Formula	Space group	System	measured	Theory	Remark	Calculated minimum vertical band gap [eV]
NaH	Fm-3m	-	-	revPBE+D3	-	4.551
tetradymite-type Sb2SeTe2	-	free-standing 2D crystal, number of layers: 3	bulk Sb2SeTe2 (R-3m): band gap = 0.34 eV (296 K, optical transmission)	HSE	-	0.447
4H-tin disulfide	-	-	SnS2 (CdI2 type, P-3m1): smallest direct gap = 2.88 eV (single crystal, forbidden direct transitions, optical absorption)	LDA (VWN)	-	1.221
ordered Mg0.5Zn0.5O(11-20) surface	P3m1	t_film = 6.6 Å	Mg0.5Zn0.5O (alloy, P63mc): band gap = 4.5 eV (film)	PW91	-	2.302
CaGeN2	I-42d	(110) surface, 5.7 Å film	-	HSE06@PBE	-	2.979
rock-salt CsF	Fm-3m	(110) surface, 12.6 Å film	-	GGA-PBE	-	4.618
SnSeS	Imma	(110) surface, 5.4 Å film	-	HSE06@PBE	-	1.774
InSe (indium monoselenide)	R3m	free-standing 2D crystal, number of layers: 2	bulk InSe (rhombohedral, R3m): smallest direct gap = 1.35 eV	rev-vdW-DF2	-	1.083
Y2O3	R-3c	-	Y2O3 (Ia-3): band gap = 5.5 eV	HSE	-	6.161
vacancy-ordered double perovskite cesium platinum iodide(111) surface	-	t_film = 19.5 Å	bulk Cs2PtI6 (Fm-3m): band gap = 1.3 eV (powder, experimental gap)	GGA-PBE	-	0.732
Sb2Se2Te	R-3m	free-standing 2D crystal, number of layers: 3	-	HSE03	-	0.524
ordered AlP0.5As0.25Sb0.25	Cm	-	-	HSE06@PBE	-	1.525
SrPbCl4	-	thin (11-20)-oriented layer, parent-cubic {110} orientation, with a thickness of about 8 Å	-	PBE0@PBE	-	5.545
LiNbS3(11-20) surface	R3c	t_film = 12.6 Å	-	HSE06@PBE	-	1.889
Ge3H	-	free-standing 2D crystal, fluorine replacing the outermost hydrogen	-	r²SCAN	doubtful: the gap is so narrow that the bands may be crossed or inverted	0.141
KSbSe2(001) surface	P2/c	t_film = 6.3 Å	-	GGA-PBE	-	1.103
cubic barium fluoride(111) surface	Fm-3m	t_film = 7.2 Å	bulk BaF2 (fluorite, Fm-3m): smallest direct gap = 11.0 eV (single crystal, Γ15-Γ1 interband transition, above exciton peak, reflection spectra)	HSE06@PBE	-	8.047
wurtzite tin carbide(11-20) surface	-	8.9 Å layer with hydrogen surface passivation	-	HSE06@PBE	-	3.038
ordered Ga0.5Al0.5N	-	thin (11-20)-oriented layer, thickness ~8 Å, B replacing the outermost Ga atoms	-	r²SCAN	-	2.673
AgCuIn2S4	I-4	(100) surface, 5.6 Å film	-	r²SCAN	-	1.144
cesium tin(IV) iodide double perovskite	-	-	-	DFT-LDA	doubtful: the gap is so narrow that the bands may be crossed or inverted	0.112
Cd2PI(11-20) surface	P3m1	t_film = 4.3 Å	-	r²SCAN	-	2.932
ordered Mg0.5Cd0.25Zn0.25S(11-20) surface	P3m1	t_film = 8.1 Å	-	RPBE	-	2.879
In3AlGaN2As3(010) surface	Cm	t_film = 3.9 Å	-	HSE03	-	2.579